First-principles data

Formula, Symmetry, Case, Method, Remark, Calculated smallest direct gap [eV], experimental value
aluminum monoselenide, -, "freestanding sheet, uniaxially strained by +1.5% along a shortest lattice vector", HSE06@PBE, -, 3.135, -
2H-aluminum phosphide, -, -, rSCAN, -, 2.892, "AlP (zincblende, F-43m): smallest direct gap 3.62 eV (298 K)"
yttrium scandate, "P63/mmc, #194", -, GLLB-SC, -, 6.301, -
zinc oxide, "F-43m, #216", "ε_biax = +2% in the (111) plane, all other strains zero", HSE06@PBE, -, 2.213, "unstrained ZnO (zinc blende, F-43m): band gap 3.27 eV"
HfSnS4, "P-3m1, #164", -, rev-vdW-DF2, -, 1.561, -
mercuric iodide, -, "freestanding sheet, using the CdI2 cell parameters", HSE06 hybrid DFT, -, 2.400, -
Si, I-43m, -, PBE0@PBE, -, 2.650, Si (Fd-3m): smallest direct gap 3.4 eV (300 K)
Zn6S3SeTe2, "P3m1, #156", -, HSE06@PBE, -, 0.945, -
PbCdTe2, "R-3m, #166", under uniaxial strain of -1.2% in the [0001] direction, r2SCAN meta-GGA, doubtful: the gap is so narrow that the bands may be crossed or inverted, 1.266, -
ordered Mg0.25Zn0.75O, "Cm, #8", -, HSE06@PBE, -, 3.119, "Mg0.25Zn0.75O (alloy, wurtzite, P63mc): band gap 3.8 eV (film, 300 K, optical absorption)"
beta-quartz silica, -, -1% (0001) biaxial strain, DFT (PBE), -, 6.323, "unstrained SiO2 (P42/mnm): optical gap 8.75 eV (single crystal, 290 K, optical absorption threshold)"
GaAl2As3, "P3m1, #156", -, r2SCANh, -, 1.909, -
ordered AlSe0.75S0.25, "P3m1, #156", using the Ga4Se3S cell parameters, HSE06@PBE, -, 2.680, -
ordered Hg0.25Zn0.75S0.5Se0.5, "P3m1, #156", -, DFT (PBE), doubtful: the gap is so narrow that the bands may be crossed or inverted, 0.138, -
β-InGaO3, -, -, HSE06@PBE, -, 3.430, "band gap 3.3 eV (β-Ga2O3 type, approximate)"
Ge3SiO8, P2/m, +0.8% biaxial strain in the (010) plane, DFT (PBEsol), -, 1.987, -
Si3C5, Cm, -, rev-vdW-DF2, -, 0.318, -
ordered Mg0.5Zn0.5O, "P3m1, #156", +2.4% (0001) biaxial strain, GW (G0W0 from PBE), -, 3.279, "Mg0.5Zn0.5O (alloy, P63mc): band gap 4.5 eV (film)"
B20 CoSi, P213, +3% biaxial strain in the (001) plane, PBE0, "doubtful: the step to a band edge, which was taken from another method's bands, may not hold here", 0.817, -
BiInTe3, -, freestanding sheet, DFT (PBEsol), -, 0.959, -
ZrPtS4, "P2/m, #10", "under uniaxial strain of +3% in the [001] direction, other dimensions fixed", DFT (PBEsol), -, 0.770, -
Sb4Se3Te3, P-1, "+2% biaxial strain in the (001) plane, other dimensions held", r2SCAN+D3(BJ), doubtful: the gap is so narrow that the bands may be crossed or inverted, 0.058, -
zinc metasilicate, "Ibam, #72", "under uniaxial strain of +1% in the [010] direction, other dimensions fixed", HSE06@PBE, -, 5.544, -
HfTiO4, Pmc21, "+1.5% biaxial strain in the (100) plane, other dimensions held", HSE06 hybrid DFT, -, 4.477, -